First-principles data

compound & symmetry & case & functional & remark & result & observed \\
\hline
HfN & P-62m, no. 189 & -3% biaxial strain in the (0001) plane & SOGGA & - & volume 11.8 Å³/atom & unstrained HfN (Fm-3m): volume 11.53 Å³/atom (diffraction) \\
HfSn$_2$S$_2$Se$_4$ & Cm, no. 8 & +2.4% uniaxial strain along [010] & HSE06+D3 & - & longest distance from Sn to its first shell of neighbours 2.725 Å; mean transverse strain -0.577 % & - \\
Pd$_2$NiSn$_4$ & R-3m, no. 166 & - & HSE06 hybrid DFT & - & calculated band gap 0.00 eV & - \\
CoFe$_2$Si & Fm-3m, no. 225 & - & DFT-LDA & - & volume 10.2 Å³/atom & - \\
ReTe$_2$ & P-6m2, no. 187 & - & mBEEF & doubtful: it includes the strain energy of another functional's geometry & formation energy 0.19 eV/atom & - \\
BPH$_5$Br & Cmc2$_1$, no. 36 & - & HSE12 & - & calculated band gap 6.42 eV & - \\
Mn3Pt4Ni & Cmmm & +3.6% uniaxial strain along [100] & PBEsol+DMFT & - & largest lasting moment of a d shell in the paramagnet 3.795 μB; largest instantaneous moment of a d shell 3.923 μB & - \\
Ti$_3$NbSe$_3$Te$_5$ & P3m1, no. 156 & - & rev-vdW-DF2 & - & volume 25.2 Å³/atom & - \\